Simulation summary

rutile tin dioxide | GGA-PBEsol | energy of formation -1.75 eV/atom; vs observed: formation enthalpy = -138.8 kcal/mol (rutile)
In3GaAl2P4As2 (space group Cm) | r²SCAN | volume 23.7 Å³/atom
K2HgTe2 (space group I4/mmm, No. 139) | GGA-PBEsol | extinction coefficient at 193 nm 1.431 | long-wavelength refractive index (mean over directions) 2.030
Mn2Ge (space group P63/mmc, No. 194) | HSE (remark: doubtful) | lowest optical phonon at the zone centre (negative if imaginary) 76.23 cm⁻¹
Cs2RbCdF6 (space group C2/m, No. 12) | r²SCAN | density of states within about 0.2 eV of the Fermi level 0.877 states/eV per atom
Cu2CdGeS4 (copper cadmium germanium sulfide) (space group I-42m, No. 121) | GGA-PBEsol | calculated smallest direct gap 0.385 eV; vs observed: Cu2CdGeS4 (orthorhombic wurtzite-like, Pmn21): band gap = 2.05 eV (quoted from earlier experiment)
MgZn2S3 (space group P3m1), +1% biaxial strain in the (0001) plane, other dimensions held | optPBE-vdW | calculated band gap 2.14 eV
HgBiSbF8 (space group Cm, No. 8) | HSE | calculated band gap 4.19 eV